Computed values

formula; symmetry; observed; method; remark; result
NdMnPO; P4/nmm, no. 129; -; r²SCAN; "4f levels left out; 4f moments left out"; "pressure coefficient of the band gap dE_g/dP -22.6 meV/GPa; calculated bandgap volume deformation potential αV 1.79 eV; calculated direct band gap deformation potential ∂Eg,dir/∂ln V 1.50 eV; normalized volume derivative of the magnetic moment, (V/M)(dM/dV) 0.48; bulk modulus B 79.3 GPa"
Mg5InSn2; Immm, no. 71; -; r²SCAN; -; "nearest-neighbour bond length d(Mg–Sn) 2.90 Å; nearest-neighbour bond length d(Mg–In) 3.25 Å"
ScCoRuAl; F-43m, no. 216; -; r²SCAN; -; "interband imaginary permittivity ε″ at 0.5 eV 58; interband imaginary permittivity ε″ at 0.75 eV 39; interband imaginary permittivity ε″ at 1 eV 23; interband imaginary permittivity ε″ at 1.25 eV 35; interband imaginary permittivity ε″ at 1.5 eV 35; interband imaginary permittivity ε″ at 2 eV 11"
Ba2LaNbO6; C2/m, no. 12; -; r²SCAN; -; "effective mass of holes normal to the (100) plane 2.3 m_0; effective hole mass along the crystallographic c axis 2.4 m_0; hole eff. mass (b direction) 4.7 m_0"
Ca4Sb2N; I4/mmm, no. 139; -; r²SCAN+rVV10; -; "λ_dip (reflectance) 720 nm; reflectance at the local minimum of the reflection spectrum 3 %"
RbSi3BO8; C2, no. 5; -; r²SCAN shifted to the HSE06 gap; -; "long-wavelength refractive index 1.55; ε∞ 2.41; refractive index at 589 nm 1.56; long-wavelength birefringence 0.007; birefringence at 589 nm 0.007; Abbe value 91"
Cd2Os2O7; Fd-3m, no. 227; band gap 0.08 eV (pyrochlore, resistivity); HSE06; -; calculated energy gap 1.58 eV
MgRh4; I4/m, no. 87; -; r²SCAN; -; 4d-projected local density of states at the Fermi level per eV per rhodium atom 1.06